Calculated properties

## orthorhombic ScNi3Si2 (space group No. 59)
r2SCAN meta-GGA results
total magnetic moment per atom: 0.00 μ_B/atom

## RbHf2Sb3O12 (space group R-3c)
r2SCAN meta-GGA results
total magnetic moment per atom: 0.00 μ_B/atom

## orthorhombic GdTiO3
r2SCAN+rVV10 results
total magnetic moment per atom: 1.20 μ_B/atom
experiment: saturation moment per atom 1.2 μB (single crystal, magnetometry)

## rhombohedral InAsTe2 (space group No. 160)
r2SCAN+rVV10 results
total magnetic moment per atom: 0.00 μ_B/atom

## rhombohedral SrHfP2 (space group No. 166)
HSE06 hybrid DFT results
total magnetic moment per atom: 0.00 μ_B/atom

## monoclinic BaBiAs2 (space group No. 12)
r2SCAN+rVV10 results
total magnetic moment per atom: 0.00 μ_B/atom

## cubic Tb2PdAg (space group No. 225)
r2SCAN meta-GGA results
remark: 4f moments left out
total magnetic moment per atom: 0.00 μ_B/atom

## tetragonal SrCuSF (space group No. 129)
r2SCAN+rVV10 results
total magnetic moment per atom: 0.00 μ_B/atom

## Pt8Cd (space group I4/mmm)
r2SCAN meta-GGA results
total magnetic moment per atom: 0.00 μ_B/atom

## ZrTi15S32 (space group R-3m)
r2SCANh results
total magnetic moment per atom: 0.00 μ_B/atom

## tetragonal Sr15Ge16RuO48 (space group No. 107)
r2SCAN meta-GGA results
remark: the magnetic order is undecided
total magnetic moment per atom: 0.05 μ_B/atom

## monoclinic Mg5Au4Ge (space group No. 12)
r2SCAN meta-GGA results
total magnetic moment per atom: 0.00 μ_B/atom

## tetragonal AgCuZnSiTe4 (space group No. 82)
r2SCAN meta-GGA results
total magnetic moment per atom: 0.00 μ_B/atom

## rhombohedral Ti2Cr2C3 (space group No. 166)
r2SCAN meta-GGA results
total magnetic moment per atom: 0.00 μ_B/atom

## rhombohedral GdBiTe3 (space group No. 160)
HSE06+D3 results
remark: the magnetic order is undecided
total magnetic moment per atom: 0.00 μ_B/atom

## monoclinic CdSbP (space group No. 5)
HSE06+D3 results
total magnetic moment per atom: 0.00 μ_B/atom